1T-tantalum(IV) sulfide (P-3m1) by r2SCAN+D3(BJ) → density of states within about 0.2 eV of the Fermi energy 0.500 states/eV per atom, mean Fermi velocity ⟨v_F⟩ 5.370 10⁵ m/s
SnGe3SSe3 (R3m) by HSE06 → calculated max. energy gap near E_F 0.473 eV, calculated electronic gap between occupied and empty levels 0.473 eV
chalcopyrite CuInS2 (I-42d), (110) surface, 5.9 Å film by WC → valence band maximum below the vacuum level 5.28 eV; vs measured: CuInS2 (I-42d): ionisation energy = 5.05 eV
ScTaO4 (scandium tantalate) (C2/m) by r2SCAN → hole effective mass (harmonic mean over directions) 7.028 mₑ
Hf2ZrS2Se4 (Cm), two-dimensional structure, layer count 1 by LDA → valence band maximum below the vacuum level 5.96 eV
tetragonal scheelite BiVO4 (I41/a), (001) surface, 11.6 Å film by PBEsol → surface energy 0.42 J/m²
body-centered cubic niobium metal, Zr on a lattice site, on 1 of 32 sublattice sites by PBEsol (remark: doubtful) → density of states within about 0.4 eV of the Fermi energy 1.375 states/eV per atom
NiPO3 (C2/m), two-dimensional structure, 2 ML by HSEsol (remark: not the ground state) → maximum site-projected spin moment 1.715 μ_B
VGe3 (Pm-3n) by PBE → density of states within about 0.4 eV of the Fermi energy 0.636 states/eV per atom, spin polarisation in the vicinity of the Fermi level -9.65 %, maximum site-projected spin moment 1.463 μ_B
W2Ag(001) surface (Fmmm), 6.9-Å-thick slab by LDA → surface energy 4.12 J/m²
ordered Si0.5Ge0.5(001) surface (Pmma), hydrogen-terminated film, 11.2 Å thick by PBE → electron affinity (EA) 3.66 eV
CuSn4AuBi4 (C2), (100) surface, 6.6 Å film by PBE → surface energy 0.31 J/m²
Sb4SSe2Te3, Bi substituting for Se (6-fold site) in a sheet, 1 in 4 by r2SCAN (remark: doubtful) → net magnetic moment of the simulation cell (spin only) 1 μ_B, maximum site-projected spin moment 0.154 μ_B
TiRuO3 (R3c) by r2SCAN → hole effective mass (harmonic mean over directions) 1.103 mₑ
NiCuAl3 (P3m1) by PBE → calculated E_g 0.00 eV
ordered Hf0.5Zr0.5O2(100) surface (Pmmn), 7.2-Å-thick slab by LDA → valence band maximum below the vacuum level 6.31 eV
TaC (tantalum monocarbide), thin film exposing the (001) face, ~11 Å thick, outermost Ta replaced by Nb by PBEsol → density of states within about 0.2 eV of the Fermi energy 0.326 states/eV per atom
SnZnSe2 (R3m), neutral Sn-on-Se antisite (next to 3 Sn), 28-atom cell by optB86b-vdW → calculated electronic gap between occupied and empty levels 0.000 eV
ordered PbSe0.5Te0.5 (R-3m) by PBEsol → calculated max. energy gap near E_F 0.419 eV, calculated electronic gap between occupied and empty levels 0.419 eV; vs measured: PbSe0.5Te0.5 (alloy, Fm-3m): band gap = 0.3 eV (300 K, optical gap)
In2Ga2AlAs5 (Cm), (010) surface, 4.1 Å film by PBEsol → average nearest-neighbor distance ⟨d_NN⟩ 2.452 Å, z_max − z_min of the slab's atomic positions 2.726 Å, shortest nearest-neighbor distance 2.408 Å
BP (R3m), C substituting for P, 1 in 25 by rVV10 (remark: doubtful) → substitutional energy 0.91 eV
NiCu (C2/m) by LDA → shortest nearest-neighbor distance 2.409 Å
InAl2BP4(11-20) surface (P3m1), 3.8-Å-thick slab by PBEsol → surface energy 0.44 J/m²
BN, sheet by revPBE+D3(BJ) → valence band maximum below the vacuum level 5.72 eV
PtHgSn(110) surface (F-43m), 11.3-Å-thick slab by PBEsol → average nearest-neighbor distance ⟨d_NN⟩ 2.747 Å, z_max − z_min of the slab's atomic positions 9.360 Å, shortest nearest-neighbor distance 2.703 Å
AlBN2(11-20) surface (P3m1), 7.1-Å-thick slab by PBE → valence band maximum below the vacuum level 5.01 eV
Fe2CoNi3O8 (R-3m) by PET-OMat-S (machine-learned potential) (remark: doubtful: the cell and its end members may not have kept one structure) → enthalpy of mixing ΔH_mix from the Fd-3m end members FeNi2O4 and FeCo2O4 -35.44 meV/atom
FeB-type YNi(010) surface, 10.3-Å-thick slab by PBE → density of states within about 0.2 eV of the Fermi energy 0.721 states/eV per atom
FePCl (Pmn21), (100) surface, 6.6 Å film by PBE (remark: doubtful) → vacuum work function 5.71 eV
Ge3Si3N8 (P-6), In substituting for Ge, 1 in 6 by HSE06 (remark: doubtful: the moment doesn't fit the electron count, so bands are partly filled on this k-mesh) → calculated max. energy gap near E_F 3.287 eV, calculated electronic gap between occupied and empty levels 0.000 eV, net magnetic moment of the simulation cell (spin only) 0.747 μ_B, maximum site-projected spin moment 0.270 μ_B
HfSnS2Se2 (Pm), two-dimensional structure, layer count 1 by r2SCAN+rVV10 (remark: doubtful) → vacuum work function 6.22 eV
PbSnSe2 (R-3m) by PBE → E_form -0.49 eV per atom